Computed values

- monoclinic S3 Se1 Ti2 (space group C2/m, no. 12): rVV10 theoretical band gap 0.00 eV
- CsNbO3 (space group P4mm), on the lattice of TlNbO3: evGW0+BSE binding energy of the lowest direct exciton 0.596 eV, refractive index at 589 nm with excitons 2.084
- CV2 (space group P-3m1): MACE-MPA-0 (machine-learned potential) volume 10.9 Å³ per atom [experiment: CV2 (Pbcn): volume 10.99 Å³/atom (diffraction)]
- monoclinic Ga2 Li2 S3 Se1 (space group C2, no. 5): r2SCAN hole mass (harmonic mean over directions) 0.605 m_e, highest zone-centre vibration of the computed cell 375.9 cm⁻¹
- monoclinic Ag2 Ga2 S1 Se1 Te2 (space group C2, no. 5), biaxial ε∥ = -0.5%, (001) plane: HSE06 lowest optical phonon at the zone centre (negative if imaginary) 28.66 cm⁻¹
- trigonal Al1 As1 Ga1 N1 (space group P3m1, no. 156), at 6 GPa: PBEsol resistivity from phonons at 300 K (in the basal plane) 34.29 μΩ cm, resistivity from phonons at 300 K (along c) 45.00 μΩ cm, electron-phonon coupling constant λ 0.305, electrons' mean free path at 300 K 14.15 nm
- rhombohedral Al1 As1 In4 Sb4 (space group R3m, no. 160): PET-OMat-S (machine-learned potential) lowest optical phonon at the zone centre (negative if imaginary) 23.49 cm⁻¹
- rhombohedral Bi1 Cd2 O6 Y1 (space group R3, no. 146): HSE06 theoretical smallest direct gap 2.702 eV
- monoclinic As1 F6 N1 S2 (space group C2/m, no. 12): r2SCAN+D3(BJ) (remark: without LO-TO splitting) top optical phonon 1553 cm⁻¹
- trigonal Ga3 In3 Lu2 N8 (space group P3m1, no. 156): PET-MAD-S 1.6 (machine-learned potential) bulk modulus 147 GPa
- trigonal Ba3 Nb2 O9 Sr1 (space group P-3m1, no. 164), biaxial ε∥ = +2.4%, (0001) plane: LDA volume 15.2 Å³ per atom [experiment: unstrained Ba3 Nb2 O9 Sr1 (P63/mmc): volume 16.33 Å³/atom (diffraction)]
- cubic Mg4 S1 Se3 (space group Pm-3m, no. 221), [110] axis strained by +1.6%, remaining dimensions unchanged: PBEsol theoretical band gap 1.77 eV